Computed values

compound & symmetry & functional & formation enthalpy [eV atom⁻¹] & observed \\
\hline
AgTeBr & P4$_1$, tetragonal & r2SCAN+rVV10 & -0.2 & - \\
EuZn$_2$Ge$_2$ & I4/mmm, tetragonal & r2SCAN meta-GGA & -0.4 & - \\
Fe$_2$(OH)$_3$Br & Pm, monoclinic & r2SCAN+rVV10 & -1.1 & - \\
TaCo$_2$B & P2$_1$/c, monoclinic & r2SCAN meta-GGA & -0.4 & - \\
EuCO$_3$ & R3m, rhombohedral & r2SCAN meta-GGA & -2.4 & - \\
CdIn2S4 & I-4 & r2SCAN+rVV10 & -0.8 & - \\
CdZn$_2$P$_2$ & P$\bar{3}$m1, trigonal & r2SCAN+rVV10 & -0.2 & - \\
Li$_2$AgAs & F$\bar{4}$3m, cubic & DFT (PBE) & -0.5 & - \\
NaLiCoS$_2$ & P2$_1$/c, monoclinic & r2SCAN meta-GGA & -1.1 & - \\
Hg$_3$ReO$_6$ & P$\bar{1}$, triclinic & r2SCAN+rVV10 & -1.0 & - \\
HgBr$_4$ & I4/m, tetragonal & r2SCAN+D4 & -0.1 & - \\
Sb$_2$TeSe$_2$ & R$\bar{3}$m, rhombohedral & r2SCAN+D4 & -0.2 & - \\
Ta$_5$Ga$_3$C & P6$_3$/mcm, hexagonal & r2SCAN meta-GGA & -0.5 & - \\
K2RuSbO6 & R3 & r2SCAN meta-GGA & -1.6 & - \\
BaCdS2 & Pnma & HSEsol & -1.6 & - \\
Na$_4$P$_2$O$_7$ & Cm, monoclinic & r2SCAN meta-GGA & -2.4 & Na4P2O7 (P212121): formation enthalpy -760.8 kcal/mol, or -2.538 eV/atom (298 K) \\
LiSbO$_3$ & R$\bar{3}$, rhombohedral & DFT (PBE) & -1.6 & - \\
Hg$_5$O$_3$BrF & P$\bar{1}$, triclinic & r2SCAN+rVV10 & -0.6 & - \\
BiUSe & P4/nmm, tetragonal & r2SCAN meta-GGA & -1.1 & - \\
spinel Ni$_2$GeO$_4$ & - & DFT (PBE) & -1.1 & - \\
LaOsIrSi & Cmcm, orthorhombic & r2SCAN meta-GGA & -0.7 & - \\
CePt$_3$Al$_2$ & P6/mmm, hexagonal & DFT (PBE) & -1.0 & - \\
CaBeVN$_3$ & P2$_1$, monoclinic & HSE06 hybrid DFT & -1.1 & - \\
Na$_2$FeF$_6$ & P$\bar{3}$1m, trigonal & r2SCAN+U & -2.6 & - \\
RbBS$_3$ & P2$_1$/c, monoclinic & DFT (PBE) & -0.7 & - \\
YbMn$_2$Sb$_2$ & P$\bar{3}$m1, trigonal & r2SCAN meta-GGA & -0.6 & - \\
Ge$_2$Sb$_2$Te$_5$ & P3m1, trigonal & r2SCAN meta-GGA & -0.1 & Ge2Sb2Te5 (layered tetradymite-like, P-3m1): formation enthalpy -0.1107 eV/atom (298 K, silver-saturated, extrapolated from 455-505 K, EMF of galvanic cells) \\
Zr$_3$InN & Pm$\bar{3}$m, cubic & DFT (PBE) & -0.9 & - \\
KNaCl$_2$ & I4$_1$/amd, tetragonal & r2SCAN+rVV10 & -2.2 & - \\
O3-NaCrO2 & R-3m & DFT (PBE) & -1.9 & formation enthalpy -876.5 kJ/mol, or -2.271 eV/atom (298 K, Kubaschewski's thermochemical tables) \\
Tl$_2$MnPdF$_6$ & P4/mmm, tetragonal & HSE06 hybrid DFT & -2.0 & - \\
Sb3B3O6(BO3)2 & Cm & DFT (PBE) & -1.9 & - \\